DFT results

Formula & Space group & Case & experiment & Theory & Remark & Result \\
\hline
K$_2$Au$_2$GeSe$_4$ & - & thin film exposing the (010) face, ~10 Å thick, indexed on the ordered crystal's axes & - & HSE06@PBE & - & electron affinity 3.46 eV \\
BaTe & - & (110) film, about 10 Å thick, with Sr for the outermost Ba & - & PBEsol & - & theoretical band gap 1.56 eV \\
Ti$_8$Si$_7$Ge & P2/m & neutral germanium-on-silicon antisite (site 2 of 5), 32 atoms per supercell & - & PBE & - & density of states within about 0.4 eV of the Fermi level 0.623 states/eV per atom \\
TaRuCoAl(110) & P4mm & 4.4 Å thick & - & revPBE & doubtful: it includes the strain energy of another functional's geometry & surface energy 1.86 J/m² \\
GaAs(110) & - & 8.0 Å thick & electron affinity 4.07 eV (single crystal, (110) face, photoelectric threshold minus gap) & r2SCAN & - & electron affinity 3.92 eV \\
WC-type NbN(11$\bar{2}$0) & - & 5.8 Å thick & - & PBEsol & - & density of states within about 0.2 eV of the Fermi level 0.572 states/eV per atom \\
rock-salt VC & Fm-3m & (001) surface, 10.3 Å film & VC (Fm-3m): mean surface energy 1.35 J/m² & LDA & doubtful: it includes the strain energy of another functional's geometry & surface energy 1.83 J/m² \\
Mg$_3$ZnO$_4$(11$\bar{2}$0) & R$\bar{3}$m & 7.6 Å thick & - & PBE & - & surface energy 1.93 J/m² \\
GeSiO$_4$(001) & P2$_1$ & 7.0 Å thick & - & PBE+D3(BJ) & doubtful: it includes the strain energy of another functional's geometry & surface energy 1.58 J/m² \\
TiCo & P4/mmm & - & TiCo (Pm-3m): bulk modulus 154 GPa & MEAM (force field) & - & bulk modulus 176 GPa \\
CuPt-ordered Ga$_2$AsSb(11$\bar{2}$0) & - & 8.3 Å thick & - & PBEsol & - & mean distance to the nearest neighbour 2.502 Å; distance between the film's outermost nuclei 7.184 Å; shortest distance between two atoms 2.448 Å \\
3R-TaS$_2$ & - & free-standing 2D crystal, 4-layer stack & TaS2 (P63/mmc): work function 5.6 eV & PBE+D3(BJ) & - & work function 5.96 eV \\
B1 MnO & - & - & ordered moment 5 μB (for Mn, neutron diffraction) & PBEsol & not the ground state & density of states within about 0.2 eV of the Fermi level 0.457 states/eV per atom; mean Fermi velocity 3.562 10⁵ m/s; spin polarisation near the Fermi level 42.88 %; largest spin moment on one atom 4.024 μB \\
Ir$_2$PtAl$_4$ & C2/m & - & - & PBE & - & volume 17.6 Å³ per atom \\
CdAl$_2$ & - & thin film exposing the (100) face, t$_{film}$ ≈ 7 Å, surface ∥ parent {110}_cubic, outermost Cd → Mg & - & PBE & - & work function 3.64 eV \\
Zn$_3$CdS$_3$Se & Amm2 & - & - & PBE & - & mean electron effective mass 0.13 electron masses \\
orthorhombic PtSi(001) & Pnma & 8.9 Å thick & - & r2SCAN & doubtful & density of states within about 0.2 eV of the Fermi level 0.389 states/eV per atom \\
In$_2$SeS & Cm & free-standing 2D crystal, 2-layer stack & - & PBEsol+D3(BJ) & - & theoretical band gap 1.69 eV \\
MoSi2-type Ti2Pd & I4/mmm & (110) surface, 11.0 Å film & - & PBE & - & work function 4.06 eV \\
HfTiO$_4$(001) & C2/m & 12.9 Å thick & - & r2SCAN & doubtful: it includes the strain energy of another functional's geometry & surface energy 0.67 J/m² \\
HfSiC$_2$ & P3m1 & nitrogen atom occupying a carbon lattice site (next to 1 Hf and 3 Si), 1/18 substitution & - & PBE & doubtful: it includes the strain energy of another functional's geometry & substitution energy -0.70 eV \\
Hf4TlSn2 & Cmmm & - & - & PBEsol & - & mean distance from Sn to its 12 nearest neighbours 3.054 Å \\
PtAgCu$_2$(110) & Pmm2 & 8.8 Å thick & - & r2SCAN & - & mean distance to the nearest neighbour 2.588 Å; distance between the film's outermost nuclei 6.986 Å; shortest distance between two atoms 2.555 Å \\
β-Ge$_3$N$_4$ & - & neutral nitrogen vacancy (site 1 of 2), 28-atom host supercell, Ge-rich regime & - & MACE-MPA-0 (machine-learned potential) & - & formation energy 1.75 eV \\
4H-SnS$_2$ & - & free-standing 2D crystal, 4-layer stack & SnS2 (P-3m1): electron affinity 4.2 eV & PBE+D3 & doubtful & electron affinity 5.34 eV \\
Mn3Ir2Al3 & P-6m2 & Zn substituting for Al (9-fold site), 16.7% Zn & - & PBE & - & lattice constant a 4.259 Å; lattice constant c 7.823 Å; mean distance from the doped site to its 9 nearest neighbours 2.667 Å; change in volume per atom 0.680 % \\
spinel CdAl$_2$O$_4$ & Fd$\bar{3}$m & neutral cadmium vacancy, pure-element reservoirs, 28-atom supercell & - & SevenNet-0+D3(BJ) (machine-learned potential) & - & formation energy 4.89 eV \\
TiGeO$_4$ & Cmmm & - & - & r²SCAN+rVV10 & doubtful: it includes the strain energy of another functional's geometry & formation energy -2.65 eV per atom \\
Hf$_2$ZrC$_3$ & Immm & - & - & PBEsol & - & formation energy -1.00 eV per atom \\
Zr$_2$SSe$_2$Te & P3m1 & tantalum atom occupying a zirconium lattice site (6-fold site), 1/8 substitution & - & HSEsol & doubtful: the step to a band edge, which was taken from another method's bands, may not hold here & theoretical gap between filled and empty levels 0.000 eV \\
Hf$_3$ZrNb$_4$N$_8$ & P$\bar{6}$m2 & neutral nitrogen vacancy (next to 3 Hf and 3 Nb), pure-element reservoirs, 32-atom supercell & - & PBEsol & - & formation energy 3.15 eV \\
MgZnCdO$_3$ & Cm & - & - & r2SCAN & - & mean distance from Zn to its 4 nearest neighbours 1.991 Å; mean distance from Cd to its 4 nearest neighbours 2.196 Å \\